Calculated properties

Formula; Space group; Case; Theory; Remark; Result; experiment
CuBiTiS4; Imma; -; PET-OMat-S (machine-learned potential); -; "polycrystalline shear modulus in the Voigt-Reuss-Hill approximation 33.33 GPa; E_VRH 85.59 GPa; VRH Poisson's ratio 0.284; polycrystalline longitudinal sound velocity 4.687 km/s; polycrystalline shear wave velocity 2.575 km/s; Debye temperature from elastic constants 308.9 K"; -
Ta2MoGa; P4/mmm; -; PET-MAD-S 1.6 (machine-learned potential); -; volume 16.5 Å³/atom; -
ZnYGaSn; Pmmm; -; r²SCAN; doubtful; mean Fermi velocity ⟨vF⟩ 6.821 10⁵ m/s; -
Al1 As2 In3 P1 Sb1; Cm; -; r²SCAN; -; calculated Eg 0.21 eV; -
Hg1 Na2 O2; I4/mmm; -1.5% uniaxial strain along [100]; PET-OMAD-S+D3(BJ) (machine-learned potential); -; volume 14.5 Å³/atom; unstrained Hg1 Na2 O2 (I4/mmm): volume 15.58 Å³/atom (diffraction)
TiRh2Zn; Pmmm; -; r²SCAN; -; electrical resistivity at 300 K 18.7 micro-ohm cm; -
NbWSSe3; P3m1; -; r2SCAN+D3(BJ); without LO-TO splitting; highest Γ-point phonon frequency 387 cm-1; -
Ba4 O1 Te3; Pm-3m; -; WC; -; orientationally averaged effective hole mass (harmonic average) 1.188 m_0; -
Hg1 K1 Li1 Te2; I-4m2; -; PBEsol; without LO-TO splitting; highest Γ-point phonon frequency 275 cm-1; -
Ge1 Li2 S1 Se3 Sn1; Cm; -; mBJ; -; orientationally averaged effective hole mass (harmonic average) 0.609 m_0; -
KHS; P21/m; +2.4% biaxial strain in the (001) plane; HSE06+BSE; -; "binding energy Eb of the lowest-energy direct exciton 0.813 eV; energy of the first bright exciton 3.457 eV; index of refraction at 589 nm (excitons included) 1.944"; -
LaYOs2Ge2Si4; Amm2; -; SevenNet-l3i5 (machine-learned potential); without LO-TO splitting; highest Γ-point phonon frequency 482 cm-1; -
Cs2NiF5; P4/mmm; -1.2% uniaxial strain along [001]; sX-LDA; -; total magnetic moment per atom 0.00 Bohr magnetons per atom; -
GaPd2Cu; Fm-3m; -; HSE06; -; softest optical mode frequency at q = 0 (negative if unstable) 138.3 cm-1; -
Au1 Ca2 Co3; R-3m; +2% biaxial strain in the (10-10) plane; PBEsol; without LO-TO splitting; highest Γ-point phonon frequency 242 cm-1; -
Sc1 Zn1 Zr4; Cmmm; on the lattice of ScZr4Mg; HSE12s; -; calculated Eg 0.00 eV; -